{"compound": "Ga2Mn2Si", "system": "(0001) thin film, approximately 10 Å thick, indexed in the ordered unit cell, with Pb on the outermost Ga sites", "method": "PBEsol+DMFT", "calculated band gap [eV]": 0.00}
{"compound": "barium zirconium oxide (BaZrO3)", "space_group": "R-3, no. 148", "method": "DFT-r2SCAN", "calculated band gap [eV]": 4.94, "observed": "BaZrO3 (perovskite, Pm-3m): band gap 5.0 eV (powder, optical spectroscopy)"}